Simulation summary

With DFT (r2SCAN), we obtain for monoclinic GeLa₂Pt (space group P2₁/m, No. 11) an E_f of -1.10 eV atom⁻¹.
With r²SCAN+rVV10, we obtain for rhombohedral Ge₃Se₄ (space group R3̄m, No. 166) (nonmagnetic calculation) an E_f of -0.20 eV atom⁻¹.
Calculations on the (121) facet of monoclinic CoNa₂NiO₄ (space group P2/c, No. 13) with DFT (r2SCAN) yield a VBM depth below vacuum of 3.99 eV.
With r²SCAN+rVV10, we obtain for triclinic AuP₅Sb₄ (space group P1̄, No. 2) an E_f of 0.04 eV atom⁻¹.
Calculations on monoclinic Ag₁₀K₄₂MnTe₂₇ (space group C2, No. 5) with DFT (r2SCAN) yield a volumetric mass density of 3.01 g/cm3, a ΔE vs. competing phases of 81 meV atom⁻¹ and a cohesive energy E_c of 2.58 eV atom⁻¹.
With DFT (r2SCAN), we obtain for tetragonal Mn₃Ni (space group P4/mmm, No. 123) a modulus of elasticity in shear of 49 GPa and a Young's modulus of elasticity of 127 GPa.
Calculations on trigonal Cd₂Sb₂Sr (space group P3̄m1, No. 164) with r²SCAN+rVV10 yield an E_f of -0.64 eV atom⁻¹.
With r²SCAN+rVV10, we obtain for the (101̄0) facet of trigonal Cd₄Hg₃I₂Te₆ (space group P3m1, No. 156) (remark: may be polar) a specific surface energy of 0.32 J/m^2.
With DFT (r2SCAN), we obtain for hexagonal B₁₃NiY₇ (space group P6̄, No. 174) a K_0 of 155 GPa.
Calculations on hexagonal FeS (space group P6̄2m, No. 189) with r²SCAN+rVV10 yield a maximum local moment m_max of 3.15 μB, a J_s of 0.00 T and a FM stabilisation energy against the most favourable competing order of -191 meV per magnetic atom. In the lab, FeS (hexagonal) shows an ordered moment of 4 μB (for Fe, neutron diffraction).
With DFT (r2SCAN), we obtain for tetragonal Co₄In₃Pd₂Sc₃ (space group I4/mmm, No. 139) a modulus of elasticity in shear of 65 GPa and a Young's modulus of elasticity of 164 GPa.
With DFT (r2SCAN), we obtain for monoclinic BeN₃Re (space group C2/m, No. 12) a volumetric mass density of 3.47 g/cm3, a ΔE vs. competing phases of 319 meV atom⁻¹ and a cohesive energy E_c of 5.37 eV atom⁻¹.
Calculations on monoclinic AgF₇Sr₂ (space group C2/c, No. 15) with PET-MAD, harmonic, on a structure that the potential relaxed and DFT didn't yield a MLIP-predicted lowest ω_opt(Γ) (< 0 if imaginary) of 36 cm^-1, a highest zone-centre mode wavenumber from an ML force field neglecting LO/TO splitting of 573 cm^-1, a lowest phonon frequency at cell-doubling wavevectors from a machine-learning potential (negative if imaginary) of -5 cm^-1 and an upper limit of the phonon spectrum predicted by an ML potential of 588 cm^-1.
With DFT (r2SCAN), we obtain for rhombohedral CGaMn₂ (space group R3̄m, No. 166) an E_f of -0.14 eV atom⁻¹.
Calculations on NiTh4N4 (space group I4/mmm) (compare: mixture) with DFT-LDA yield a V_0 (LDA) of 15.92 Å³ per atom and a LDA formation energy of -1.659 eV atom⁻¹.
With DFT (r2SCAN), we obtain for trigonal HfMgZn₂ (space group P3, No. 143) a cell volume per atom of 17.5 Å³ per atom.
Calculations on AlF3 (space group P42/m) with DFT (r2SCAN) yield a net magnetic moment μ of 0.00 μB/atom.
Calculations on orthorhombic CeMgN₃Sc (space group Imm2, No. 44) with hybrid DFT (HSE06) yield a calculated minimum direct energy gap of 1.79 eV.
Calculations on cubic FeN (space group F4̄3m, No. 216) (double counting: fixed, bands: pbesol, kelvin: 600) with PBEsol+DMFT at 600 K with a fixed double counting yield a percentage of magnetic-ion-derived states at the poorer edge of the DMFT gap E_g, reported as 0 if E_g is zero or set by a wide band of 0.00 %.
With r²SCAN+U, we obtain for monoclinic La₂O₅Ti (space group P2₁/m, No. 11) a cell volume per atom of 15.7 Å³ per atom. As measured, La2O5Ti (Pnma) has a volume of 15.32 Å³/atom (diffraction).
With hybrid DFT (HSE06), we obtain for K2Na2VMo3O12 (space group Cc) a calculated band gap of 1.96 eV.
With DFT (r2SCAN), we obtain for Ta5AuC4 (space group R-3m) a net magnetic moment μ of 0.00 μB/atom.
With DFT (r2SCAN), we obtain for rhombohedral Al₃Au₄Mg (space group R3, No. 146) an E_f of -0.40 eV atom⁻¹.
With DFT (r2SCAN), we obtain for orthorhombic HfRh₆Zn₅ (space group Cmmm, No. 65) an E_f of -0.62 eV atom⁻¹.
Calculations on Mn2Co2Si (space group R-3m) with DFT (r2SCAN) yield an E_f of -0.29 eV atom⁻¹.
With r²SCAN+rVV10, we obtain for monoclinic MoO₅Si (space group P2₁, No. 4) a cell volume per atom of 13.7 Å³ per atom.
Calculations on hexagonal Ca₅O₁₃V₃ (space group P6₃/m, No. 176) with hybrid DFT (HSE06) yield a calculated minimum direct energy gap of 3.45 eV.
Calculations on HgTi2Te4 (space group Fd-3m) with DFT (r2SCAN) yield a cell volume per atom of 29.9 Å³ per atom.
Calculations on the (101̄7) facet of rhombohedral GaPo₂Sb (space group R3̄m, No. 166) with r²SCAN+D4 yield a specific surface energy of 0.36 J/m^2.
With DFT (r2SCAN), we obtain for hexagonal CoFeGe₂ (space group P6/mmm, No. 191) an E_f of -0.03 eV atom⁻¹.
Calculations on tetragonal AgGeSb₂ (space group I4̄2d, No. 122) with DFT (r2SCAN) yield a net magnetic moment μ of 0.00 μB/atom.
Calculations on monoclinic AlBiO₃ (space group P2₁/c, No. 14) (nonmagnetic calculation) with DFT (r2SCAN) yield a volumetric mass density of 6.03 g/cm3 and a cohesive energy E_c of 5.10 eV atom⁻¹. Experimentally, AlBiO3 (perovskite, R3c) has a density of 8.201 g/cm³ (from unit-cell volume).